First-principles data

Crystal & Space group & System & Method & Remark & Result & measured \\
\hline
Al2CTe(11-20) & R3m & film 5.5 angstroms in thickness & PBEsol & - & ionization energy 4.41 eV & - \\
rock-salt BaTe(110) & - & film 12.3 angstroms in thickness & MACE-MPA-0 (machine-learned potential) & - & surface energy γ 0.51 J/m2 & - \\
Ga2Zr3(100) & P4/mbm & film 10.9 angstroms in thickness & LDA & - & density of states within about 0.2 eV of the Fermi energy 1.273 states/eV per atom & - \\
HfPSbTi & P63mc & - & PBE & - & cell parameter a 3.729 angstrom; length of lattice vector c 12.91 angstrom; density 8.097 g/cm^3; ⟨dNN⟩ 2.585 angstrom; minimum atomic pair distance r_min 2.470 angstrom & - \\
HfTiSi2 & P21/m & - & PBE & - & minimum atomic pair distance r_min 2.423 angstrom & - \\
AlCl3 & C2/m & 2D sheet, number of layers: 1 & r2SCAN+D4 & - & electron effective mass 1.34 m_e & - \\
CdTe3Zn2(11-20) & P3m1 & film 8.7 angstroms in thickness & LDA & - & ⟨dNN⟩ 2.598 angstrom; slab thickness between the outermost nuclei 7.402 angstrom; minimum atomic pair distance r_min 2.552 angstrom & - \\
V2Zr & I41/amd & titanium atom occupying a zirconium lattice site, doped at 1 in 8, biaxially strained by -1.2% in the (001) plane & BLYP & - & density of states within about 0.4 eV of the Fermi energy 1.671 states/eV per atom & - \\
Sr4ZrTiMn2O12 & I4/mmm & - & LDA & not the ground state & density 5.665 g/cm^3; ⟨dNN⟩ 2.039 angstrom; cell parameter a 5.498 angstrom; length of lattice vector c 15.35 angstrom; mean Ti–neighbor distance (6 nearest neighbors) 1.911 angstrom; mean Zr–neighbor distance (6 nearest neighbors) 2.021 angstrom & - \\
SiTi(010) & Cmmm & film 6.3 angstroms in thickness & PBE & - & density of states within about 0.2 eV of the Fermi energy 0.773 states/eV per atom & - \\
MgO6V2 & C2/m & - & PBE & - & cell parameter a 10.11 angstrom; b-axis lattice constant 3.472 angstrom; length of lattice vector c 7.092 angstrom & - \\
β-N4Si3 & P63/m & neutral missing nitrogen atom (site 2 of 2), silicon-rich, 28 atoms/cell & PBE & - & formation enthalpy 3.39 eV & - \\
AlGa4P5(100) & I-4 & film 8.7 angstroms in thickness & PBE & - & electron affinity 3.42 eV & - \\
Cu4Pt & Immm & - & PBEsol & - & cell parameter a 2.664 angstrom; b-axis lattice constant 3.521 angstrom; length of lattice vector c 12.98 angstrom & - \\
bcc Fe & Im-3m & (110) surface, 7.9 Å film & PBEsol & - & net magnetic moment μ 2.31 μB per atom & - \\
CrCs2F6K & Fm-3m & - & HSE06 & - & net magnetic moment μ 0.30 μB per atom & - \\
α-SeSn & - & 2D sheet, 2-layer & PBE & - & computed direct band gap 1.008 eV & bulk SeSn (orthorhombic layered Pmcn, Pnma): smallest direct gap 1.05 eV (300 K, polarised white-light reflection/transmission) \\
Na3S4Sb(001) & I-43m & film 7.1 angstroms in thickness & LDA & - & electron affinity 4.20 eV & - \\
S8SiSn3 & C2/m & - & LDA & - & computed direct band gap 1.074 eV & - \\
Ni5Pd2 & C2/m & - & revPBE & - & computed band gap 0.00 eV & - \\
AlInPSb & P3m1 & - & PET-OMat-S (machine-learned potential) & - & G_VRH 21.01 GPa; VRH-averaged elastic modulus E 55.05 GPa; elastic stiffness coefficient c11 70.96 GPa; elastic stiffness coefficient c12 31.32 GPa; elastic stiffness coefficient c13 33.95 GPa; elastic stiffness coefficient c33 101.5 GPa & - \\
AsGa3NP & P3m1 & selenium atom occupying a phosphorus lattice site, 1 in every 4 substituted & AM05 & doubtful: it includes the strain energy of another functional's geometry & substitutional energy -0.13 eV & - \\
Hf2S6Ti & C2/m & 2D sheet, number of layers: 1 & rev-vdW-DF2 & - & electron affinity 5.76 eV & - \\
Al2SSe & P-6m2 & zinc atom occupying an aluminum lattice site (next to 1 Al and 3 S), 1 in every 16 substituted & PBE+D3(BJ) & - & cell parameter a 3.661 angstrom; length of lattice vector c 15.56 angstrom; mean distance between the dopant and its 4 nearest neighbours 2.400 angstrom; relative change in volume per atom -1.433 % & - \\
rutile-type ZrO2 & P42/mnm & - & SevenNet-0 (machine-learned potential) & - & atomic volume 13.4 Å^3/atom & ZrO2 (P21/c): volume 11.88 Å³/atom (diffraction) \\
ClKO3 & - & (010)-oriented film, thickness of about 8 Å, with substitution of the outermost O by S & r2SCAN & - & computed band gap 3.80 eV & - \\
2H-S2Ta & - & 2D sheet, 2-layer & LDA & - & work function 6.21 eV & S2Ta (P63/mmc): work function 5.6 eV \\
MoPt & Pmma & - & PBEsol & - & density of states within about 0.2 eV of the Fermi energy 0.755 states/eV per atom; mean magnitude of the group velocity on the Fermi surface 3.632 10⁵ m/s & - \\
Ta2Te & P4/nmm & 2D sheet, 2-layer & r2SCAN & - & density of states within about 0.2 eV of the Fermi energy 0.683 states/eV per atom & - \\
CdPbSeTe(11-20) & P3m1 & film 9.2 angstroms in thickness & optB88-vdW & - & electron affinity 3.68 eV & - \\
HfO4Zr(100) & P21 & film 10.1 angstroms in thickness & LAK & - & electron affinity 3.60 eV & - \\
AlCrFe2 & Fm-3m & - & PBEsol & - & net magnetic moment μ 0.24 μB per atom & saturation moment per atom 0.417 μB (L21, 4.2 K) \\